Simulation summary

InKSe [Cmcm, orthorhombic]; PBEsol; average volume per atom 30.8 Å3/atom
Ga2S2Te [Cc, monoclinic]; r2SCAN+D4; average volume per atom 25.4 Å3/atom
Al8Rh3Ru [Immm, orthorhombic]; r2SCAN; average volume per atom 13.9 Å3/atom
Ca2Pd2Zn [C2/m]; PBEsol; average volume per atom 20.7 Å3/atom
CuPd3Fe [Cmcm, orthorhombic]; MACE-MPA-0 (machine-learned potential); average volume per atom 14.2 Å3/atom
CaBaSb [P4/nmm, tetragonal]; LDA; average volume per atom 34.2 Å3/atom
W3TaSe8 [Pmm2, orthorhombic]; GFN1-xTB (tight binding); average volume per atom 18.5 Å3/atom
β-CdUO4; LDA+SOC; average volume per atom 13.6 Å3/atom [experiment: volume = 14.09 Å³/atom (diffraction)]
Pb2Mo6Nb6SiGe [R3, rhombohedral]; r2SCAN; average volume per atom 16.9 Å3/atom
Cu2CaP2 [P4/nmm, tetragonal]; PBEsol; average volume per atom 15.3 Å3/atom
Na2RbSbO4 [I-42m, tetragonal]; PBEsol; average volume per atom 17.0 Å3/atom
TaHfSi [P4/nmm, tetragonal]; r2SCAN; average volume per atom 17.7 Å3/atom